Calculated properties

Task: estimate the PW91 result for BCFeSc (#99).
Answer: net moment 0.39 μB/atom

Q: What does r2SCAN give for As₂Cl₂NbV (#10)?
A: The net moment is 0.00 μB/atom.

Q: What does PBEsol give for spinel Lu₂MnS₄ (+0.5% uniaxial strain along [110])?
A: The net moment is 0.71 μB/atom.

Q: What does PBE+D3(BJ) give for SSe₂V₂ (#164) (at 4 GPa)?
A: The net moment is 0.00 μB/atom.

Task: estimate the PBEsol result for Al2Ir (I4/mcm) (on the lattice of Al2Cu).
Answer: net moment 0.00 μB/atom

Task: estimate the LDA result for antiperovskite Fe₃NRh (+1% biaxial strain in the (001) plane, other dimensions held).
Answer: net moment 1.66 μB/atom
Experiment gives unstrained Fe3NRh (Pm-3m) a saturation moment per atom of 1.66 μB (powder, saturation magnetisation).

Task: estimate the r2SCAN+rVV10 result for LaGdO₃ (lanthanum gadolinium oxide) (#156).
Answer: net moment 1.40 μB/atom

Task: estimate the r2SCAN result for NaMnO₂ (sodium manganese dioxide) (#2) (+0.5% uniaxial strain along [001]).
Answer: net moment 0.00 μB/atom